We ran DFT (r2SCAN) on Os9 Ru1 (R3m, #160) and found that its mean atomic volume is 14.0 Å³ per atom.

When As2 Eu1 Ru2 (I4/mmm, #139) is calculated with DFT (r2SCAN), the maximum local magnetic moment is 6.82 Bohr magnetons, the volume magnetization μ0M is 0.86 T, the Fermi-level spin polarization magnitude is 32 % and the energy of the lowest non-ferromagnetic order relative to the ferromagnetic state is 11 meV per magnetic atom. As measured, it has a saturation moment per atom of 1.352 μB (polycrystal, 2 K, SQUID magnetometry in 10 kOe).

We ran DFT (r2SCAN) on As1 Ge1 Li2 (R-3m, #166) and found that its net magnetic moment μ is 0.00 Bohr magnetons per atom.

When Ni2MnSi (Pmmn) is calculated with DFT (r2SCAN), the theoretical density is 7.34 g/cm3, the energy above the convex hull of competing phases is 69 meV/atom, the cohesive energy Ec is 4.74 eV/atom and the density of states at the Fermi energy is 0.48 per eV per atom.

When SrMnF5 (Immm) is calculated with r2SCAN+U, the E_form is -3.40 eV/atom.

When honeycomb Na2IrO3 is calculated with r2SCAN+rVV10 (remark: the magnetic order is undecided), the maximum local magnetic moment is 0.45 Bohr magnetons, the volume magnetization μ0M is 0.00 T, the Fermi-level spin polarization magnitude is 0.0 % and the energy of the lowest non-ferromagnetic order relative to the ferromagnetic state is -1 meV per magnetic atom. In experiments on it, the ordered moment is 0.22 μB (for Ir, zigzag order, neutron diffraction).

We ran hybrid DFT (HSE06) on Li2BaAs2 (I4/mmm) and found that its calculated energy gap is 0.62 eV.

We ran r2SCAN+U+rVV10 on Br1 Cl5 Cr1 Mn2 (Cm, #8) and found that its theoretical density is 3.27 g/cm3 and its energy above the convex hull of competing phases is 15 meV/atom.